First-principles data

Formula; Symmetry; Case; lab value; Method; Remark; Result
CrAs; Pnma; -2.4% biaxial strain in the (100) plane; unstrained CrAs (Pnma): volume = 15.57 Å³/atom (diffraction); PET-OMat-S (machine-learned potential); -; volume 14.8 Å³/atom
W2Se3Te; -; 2D sheet; -; DFT (r2SCAN); doubtful; electron affinity 3.45 eV
CuSnO2; P4mm; -; -; rev-vdW-DF2; -; bulk modulus 37 GPa
NaLaZr2O6; I-42m; -3% biaxial strain in the (001) plane; -; DFT (PBE); doubtful; mean electron effective mass 2.03 m_e
β-quartz silica; -; -; SiO2 (quartz, P3121): band gap = 9.0 eV (approximate); DFT (r2SCAN); -; theoretical band gap 6.21 eV
KLiBi2O6; No. 146; -; -; r²SCAN+rVV10; -; theoretical band gap 0.45 eV
tetragonal magnesium fluoride; -; at 10 GPa; MgF2 (sellaite, P42/mnm) at ambient pressure: melting point = 1263 °C; DFT (r2SCAN); doubtful; melting point 1896 K
Zr4C3N; No. 166; -; -; WC; -; theoretical band gap 0.00 eV
CdZnTe2; No. 156; -; -; DFT (PBE); -; lowest optical phonon at the zone centre (negative if imaginary) 33.72 cm⁻¹
TiNi2AuZn2; No. 99; -; -; WC; -; theoretical band gap 0.00 eV
Pb2BiNbO6; No. 123; at 4 GPa; -; DFT (r2SCAN); -; volume 14.7 Å³/atom
Fe2Ni; No. 164; -; -; DFT (PBEsol); -; volume 11.0 Å³/atom
TiAlI6; No. 146; -; -; LAK; -; largest spin moment on one atom 0.933 μB
B4N3Sb; No. 25; -; -; DFT (LDA); -; volume 12.9 Å³/atom
WMo; No. 67; under biaxial strain of -1.6% in the (001) plane; -; DFT (LDA); -; "density of states within about 0.2 eV of the Fermi level 0.549 states/eV per atom; mean in-plane stress, positive in tension -9.253 GPa"
Ge4SSeTe2; -; 2D sheet, +1.6% equibiaxial in-plane strain; -; vdW-DF-cx; -; theoretical smallest direct gap 0.856 eV
SnSi7; R3; -; -; DFT (LDA); without LO-TO splitting; highest zone-center phonon frequency 475 cm-1
CaMg2As2; No. 164; +1.6% (0001) biaxial strain, out-of-plane dimension fixed; -; PET-OMat-S+D3(BJ) (machine-learned potential); -; "energy relative to the unstrained cell 5.026 meV/atom; mean in-plane stress, positive in tension 2.146 GPa"
MnCoNi6; No. 12; -; -; MACE-MPA-0 (machine-learned potential); -; formation energy -0.04 eV/atom
Ga5P4As; No. 82; -; -; DFT (PBEsol); doubtful; mean electron effective mass 0.31 m_e
Fe2Co2Pt; No. 107; -; -; rSCAN; -; "density of states within about 0.2 eV of the Fermi level 0.475 states/eV per atom; spin polarisation near the Fermi level -45.63 %; largest spin moment on one atom 3.035 μB"
Fe7Pt4Ni3; Pm; -; -; EAM (force field); -; bulk modulus 171 GPa
Pb2In2O5; Ima2; -; -; SevenNet-l3i5 (machine-learned potential); -; lowest optical phonon at the zone centre (negative if imaginary) 47.76 cm⁻¹
ScGa2Al3N6; Cm; -; -; PET-OMat-S (machine-learned potential); -; lowest optical phonon at the zone centre (negative if imaginary) 142.6 cm⁻¹